Computed values

Task: estimate the SevenNet-0 (machine-learned potential) result for Nb2S5 in I4/mmm (remark: without LO-TO splitting).
Answer: highest optical phonon frequency at Γ 489 cm⁻¹

Q: What does PBEsol+D3(BJ) give for tetragonal plumbous oxide (remark: without LO-TO splitting)?
A: The highest optical phonon frequency at Γ is 418 cm⁻¹.

Q: What does PET-OMAD-S (machine-learned potential) give for a freestanding sheet of zirconium disulphide (remark: without LO-TO splitting)?
A: The highest optical phonon frequency at Γ is 337 cm⁻¹.

Q: What does PET-OMAD-S (machine-learned potential) give for In4BAsSb4 in R-3m (remark: without LO-TO splitting)?
A: The highest optical phonon frequency at Γ is 193 cm⁻¹.

Q: What does MACE-MPA-0 (machine-learned potential) give for In3Ga2AlN6 in Cm (remark: without LO-TO splitting)?
A: The highest optical phonon frequency at Γ is 669 cm⁻¹.

Task: estimate the PBE result for marcasite-type ruthenium ditelluride in Pnnm (+2.4% uniaxial deformation along [100]) (remark: without LO-TO splitting).
Answer: highest optical phonon frequency at Γ 229 cm⁻¹
In experiments on unstrained RuTe2 (Pa-3), the highest zone-centre phonon is 247 cm⁻¹ (single crystal, 80 K, far-infrared reflectance peak).

Q: What does PBEsol give for Ag2CO3 in C2/m (on the lattice of Na2CO3) (remark: without LO-TO splitting)?
A: The highest optical phonon frequency at Γ is 1398 cm⁻¹.

Q: What does PBEsol give for NiO in P42/mmc (remark: without LO-TO splitting)?
A: The highest optical phonon frequency at Γ is 673 cm⁻¹.
In experiments on NiO (R-3m), the highest zone-centre phonon is 398.6 cm⁻¹ (295 K, infrared reflectivity).

Task: estimate the PET-OMat-S (machine-learned potential) result for Sn2Hg3Pt3 in Pm (remark: without LO-TO splitting).
Answer: highest optical phonon frequency at Γ 161 cm⁻¹

Task: estimate the PBE result for TiNbMo2 in C2/m (+1.5% shear strain between [001] and [010]) (remark: without LO-TO splitting).
Answer: highest optical phonon frequency at Γ 252 cm⁻¹

Task: estimate the MACE-MPA-0 (machine-learned potential) result for LaFeSi in P4/nmm (-1% uniaxial strain along [110]) (remark: without LO-TO splitting).
Answer: highest optical phonon frequency at Γ 348 cm⁻¹

Q: What does PBEsol give for CsCl-type AlSc (-2.4% (001) biaxial strain) (remark: doubtful: differences from other cells or methods may come from unequal k-meshes, smearings or other settings; without LO-TO splitting)?
A: The highest optical phonon frequency at Γ is 295 cm⁻¹.

Task: estimate the PBE+D3(BJ) result for Ga4TeSe3 in P3m1 (-3% (0001) biaxial strain) (remark: without LO-TO splitting).
Answer: highest optical phonon frequency at Γ 307 cm⁻¹

Task: estimate the r²SCAN result for BaLiAs in P-6m2 (remark: doubtful; without LO-TO splitting).
Answer: highest optical phonon frequency at Γ 338 cm⁻¹

Task: estimate the MACE-MPA-0 (machine-learned potential) result for YLaTa2O8 in C2 (remark: without LO-TO splitting).
Answer: highest optical phonon frequency at Γ 774 cm⁻¹

Q: What does PBE give for Zn3SSeTe in P3m1 (remark: without LO-TO splitting)?
A: The highest optical phonon frequency at Γ is 289 cm⁻¹.

Q: What does PBEsol give for GaIn2ScO6 in R3 (remark: without LO-TO splitting)?
A: The highest optical phonon frequency at Γ is 623 cm⁻¹.

Task: estimate the EAM (force field) result for CuCo in P4/nmm (remark: without LO-TO splitting).
Answer: highest optical phonon frequency at Γ 300 cm⁻¹

Q: What does MACE-MPA-0+D3(BJ) (machine-learned potential) give for Cd4Mg2Se3Te3 in P3m1 (remark: without LO-TO splitting)?
A: The highest optical phonon frequency at Γ is 292 cm⁻¹.

Task: estimate the LDA result for InAgHf2 in P4mm (remark: without LO-TO splitting).
Answer: highest optical phonon frequency at Γ 161 cm⁻¹

Q: What does r²SCAN give for Li5NCl2 in R-3m (remark: without LO-TO splitting)?
A: The highest optical phonon frequency at Γ is 667 cm⁻¹.

Q: What does SevenNet-l3i5 (machine-learned potential) give for GeCO4 in Cc (remark: without LO-TO splitting)?
A: The highest optical phonon frequency at Γ is 1123 cm⁻¹.

Q: What does MACE-MPA-0 (machine-learned potential) give for AuZnAl in F-43m (remark: without LO-TO splitting)?
A: The highest optical phonon frequency at Γ is 218 cm⁻¹.

Task: estimate the PET-MAD-S 1.6 (machine-learned potential) result for HgZn2S2Se in Imm2 (remark: without LO-TO splitting).
Answer: highest optical phonon frequency at Γ 297 cm⁻¹